Compound  Space group  System  Functional  Remark  Result  expt.
orthorhombic Ti₄FeNi  Cmmm, No. 65  (010) surface, 14.3 Å film  HSE06 hybrid DFT  doubtful  work function φ 4.04 eV  -
trigonal In₃GaSe₂S₂  P3m1, No. 156  Al at the In position (site 4 of 6), 1 in 18  rVV10  -  substitutional energy -0.84 eV  -
orthorhombic MoSi₂  Pnma, No. 62  (001) surface, 8.4 Å film  BLYP  doubtful: it includes the strain energy of another functional's geometry  surface energy γ 2.05 J m-2  -
tetragonal Cu₂AlBSe₄  I4̄, No. 82  (100) surface, 13.4 Å film  DFT (PBEsol)  -  surface energy γ 0.89 J m-2  -
monoclinic Sr₂CoWO₆  P2₁/c, No. 14  neutral Co vacancy, 40-atom cell, from the pure elements  HSE06 hybrid DFT  doubtful: it includes the strain energy of another functional's geometry  ΔEf 5.20 eV  -
A15 Nb₃Si  -  Pd at the Si position, 1 in 8  HSE06 hybrid DFT  -  density of states within about 0.4 eV of the Fermi energy 0.785 states/eV per atom  -
tetragonal Mg₆CrMnO₈  P4/mmm, No. 123  neutral Mg vacancy (site 1 of 3), 32-atom cell, from the pure elements  DFT (PBEsol)  -  ΔEf 1.51 eV  -
trigonal ZrNiAuAl  P3̄m1, No. 164  (101̄0) surface, 7.4 Å film  WC  doubtful: it includes the strain energy of another functional's geometry  surface energy γ 2.34 J m-2  -
tetragonal Fe₂Al  I4₁/amd, No. 141  (001) surface, 5.6 Å film  DFT-LDA  -  magnetization M 1.37 μB per atom  -
PtNi₂  -  (001)-oriented film, about 11 Å thick, with Cu for the outermost Ni  DFT (PBEsol)  -  calculated band-gap energy 0.00 eV  -
orthorhombic LuVO₄  Cmcm, No. 63  Ta at the vanadium position, 1 in 6  HISS  -  calculated widest DOS gap near the Fermi level EF 5.683 eV; calculated occupied-unoccupied gap 5.683 eV  undoped LuVO4 (I41/amd): band gap = 3.87 eV (luminescence excitation spectra)
monoclinic Ni₃Te₂Se₄  C2/m, No. 12  (110) surface, 7.2 Å film  r2SCAN+rVV10  doubtful: it includes the strain energy of another functional's geometry  surface energy γ 0.91 J m-2  -